When a Sb_{S} center (next to 4 Zn) in ordered Cd₀.₂₅Zn₀.₇₅S₀.₇₅Se₀.₂₅ [Amm2, orthorhombic] (site fraction 1/12) is calculated with r2SCAN+D3(BJ)-ATM+SOC, the calculated width of the largest electronic gap close to EF is 1.139 eV and the calculated energy of the lowest unoccupied state relative to the highest occupied state is 0.000 eV.
When a Si_{Al} center in H₆AlO₄I [C2/c, monoclinic] (site fraction 1/4) is calculated with HSE06 hybrid DFT, the calculated width of the largest electronic gap close to EF is 4.889 eV and the calculated energy of the lowest unoccupied state relative to the highest occupied state is 0.000 eV.
We ran HSE06 hybrid DFT on a Pb_{Sb} center in Cs₃SbTe₃ [R3m, rhombohedral] (site fraction 1/4) and found that its calculated width of the largest electronic gap close to EF is 0.995 eV, its calculated energy of the lowest unoccupied state relative to the highest occupied state is 0.787 eV, its total spin magnetic moment of the cell is 1 μ_B and its highest spin moment of any atom is 0.157 μ_B.
We ran MVS on TiSi₇C₈ [Cm, monoclinic] and found that its calculated width of the largest electronic gap close to EF is 2.048 eV and its calculated energy of the lowest unoccupied state relative to the highest occupied state is 2.048 eV.
When ZrSrGe₂O₇ [C2, monoclinic] is calculated with LC-ωPBE, the calculated width of the largest electronic gap close to EF is 11.46 eV and the calculated energy of the lowest unoccupied state relative to the highest occupied state is 11.46 eV.
We ran HSE06 hybrid DFT on a C_{O} center in akimotoite (MgSiO₃) [R3̄, rhombohedral] (site fraction 1/42) and found that its calculated width of the largest electronic gap close to EF is 3.006 eV, its calculated energy of the lowest unoccupied state relative to the highest occupied state is 3.006 eV, its total spin magnetic moment of the cell is 2 μ_B and its highest spin moment of any atom is 0.972 μ_B. In experiments on undoped MgSiO3 (enstatite, Pbca), the band gap is 8.8 eV (300 K, normal-incidence specular reflectance).
We ran r2SCANh on a Hf_{Sn} center in kesterite SnZnCuAgSe₄ (site fraction 1/4) and found that its calculated width of the largest electronic gap close to EF is 1.055 eV and its calculated energy of the lowest unoccupied state relative to the highest occupied state is 1.055 eV. Measurements on SnZnCuAgSe4 (alloy, I-4) find a band gap of 1.12 eV (film).
We ran HSE06 hybrid DFT on a neutral Hᵢ center in Mn₂Ba₂As₂O [C2/m, monoclinic] (28 atoms per supercell) and found that its calculated width of the largest electronic gap close to EF is 0.949 eV, its calculated energy of the lowest unoccupied state relative to the highest occupied state is 0.949 eV, its total spin magnetic moment of the cell is 1 μ_B and its highest spin moment of any atom is 4.003 μ_B.
We ran HSE06 hybrid DFT on a neutral As_{P} center in ordered In₀.₂₅Ga₀.₇₅P₀.₂₅As₀.₇₅ [R3m, rhombohedral] (32 atoms per supercell) and found that its calculated width of the largest electronic gap close to EF is 0.894 eV and its calculated energy of the lowest unoccupied state relative to the highest occupied state is 0.894 eV.
When ULiO₃ [R3c, rhombohedral] is calculated with HSE06 hybrid DFT (remark: doubtful), the calculated width of the largest electronic gap close to EF is 3.450 eV.
When an As_{Ti} center in baddeleyite-type TiO₂ [P2₁/c, monoclinic] (12.5% As doping) is calculated with DD-PBE0 (remark: doubtful: a missing or small moment may come from starting with too little spin, or none), the calculated width of the largest electronic gap close to EF is 2.077 eV, the calculated energy of the lowest unoccupied state relative to the highest occupied state is 0.000 eV, the total spin magnetic moment of the cell is 0.000 μ_B and the highest spin moment of any atom is 0.000 μ_B. In the lab, undoped TiO2 (anatase, I41/amd) shows a band gap of 3.2 eV.
When In substituting for Gd (site 1 of 2) in Gd2O3 [Ia-3] (1 in 16) is calculated with HSE06 hybrid DFT, the calculated width of the largest electronic gap close to EF is 4.623 eV, the calculated energy of the lowest unoccupied state relative to the highest occupied state is 4.623 eV, the total spin magnetic moment of the cell is 105 μ_B and the highest spin moment of any atom is 6.928 μ_B. Experimentally, undoped Gd2O3 (Ia-3) has a band gap of 5.2 eV.